Simulation summary

Formula  Symmetry  System  Theory  Remark  ΔHf [eV/atom]  experiment
TaNbO5  P21/m, no. 11  -  PBEsol  -  -2.79  -
PbZrNSb  P3m1, no. 156  -  PBEsol  -  -0.59  -
Co2AuCu3Sn6  P312, no. 149  -  PBE  doubtful: it includes the strain energy of another functional's geometry  -0.04  -
AgNiAl3  P3m1  -  PBEsol  -  -0.33  -
Sn2SSe3  -  sheet  SCAN  doubtful: it includes the strain energy of another functional's geometry  -0.36  -
IrNiSi  P63/mmc, no. 194  -  revPBE  -  -0.46  -
TaRuAgAl  F-43m, no. 216  -  PBE  -  -0.08  -
TiSi3C4  Cm, no. 8  -  PET-OMAD-S (machine-learned potential)  -  0.30  -
Li3In2  R-3m  -  LDA  doubtful: it includes the strain energy of another functional's geometry  -0.36  formation enthalpy -130.5 kJ/mol (298 K, solution calorimetry in liquid tin)
SiSn  Pm-3m, no. 221  -  PBE  -  0.47  -
Ba2ZrTiO6  P4/mmm, no. 123  started as P4/mmm  BLYP  -  -3.51  -
Ru8GeSi7  R3  -  MACE-MPA-0 (machine-learned potential)  -  -0.61  -